Simulation summary

At the PBEsol level, Co2NF (space group P-4m2) shows a cell volume per atom of 10 Å³ per atom. According to PBEsol, Mn6SnGeC2 (space group P4/mmm) (-1.5% biaxial strain in the (001) plane) has a cell volume per atom of 11 Å³ per atom. At the PBEsol level, L12 yttrium trialuminide (space group Pm-3m) shows a cell volume per atom of 19 Å³ per atom. According to PBE, Au3 K1 S2 (space group C2/m) (uniaxial [001] strain of +2.25%) has a cell volume per atom of 28 Å³ per atom. According to PET-OMat-S (machine-learned potential), Ge5 Si6 Sn1 (space group P3m1) (uniaxial [0001] strain of -2%) has a cell volume per atom of 23 Å³ per atom. According to r2SCAN, magnesium titanium trioxide (MgTiO<sub>3</sub>) (space group C2/m) has a cell volume per atom of 10 Å³ per atom. As measured, MgTiO3 (R-3) has a volume of 10.26 Å³/atom (diffraction). At the rev-vdW-DF2 level, h-boron nitride (space group P6<sub>3</sub>/mmc) (uniaxial [11-20] strain of +1.6%) shows a cell volume per atom of 9 Å³ per atom. Experiment gives unstrained BN (P63/mmc) a volume of 9.04 Å³/atom (diffraction). According to GFN1-xTB (tight binding), Ge1 N8 Si5 (space group Pm) (uniaxial [100] strain of -0.8%) has a cell volume per atom of 12 Å³ per atom. According to PBE, BaZnO2 (space group P3m1) (at 0.5 GPa) has a cell volume per atom of 19 Å³ per atom. Experimentally, BaZnO2 (P3121) at ambient pressure has a volume of 16.84 Å³/atom (diffraction). At the r2SCAN+D3(BJ) level, Ga3PAs2 (space group P3m1) shows a cell volume per atom of 22 Å³ per atom. At the PBE+D3(BJ) level, 2H-tungsten(IV) selenide (biaxially strained by +1.2% in the (0001) plane) shows a cell volume per atom of 20 Å³ per atom. As measured, unstrained WSe2 (P63/mmc) has a volume of 20.26 Å³/atom (diffraction). According to PBEsol, Nb1 Ru4 Ta1 Ti2 (space group P4/mmm) has a cell volume per atom of 15 Å³ per atom.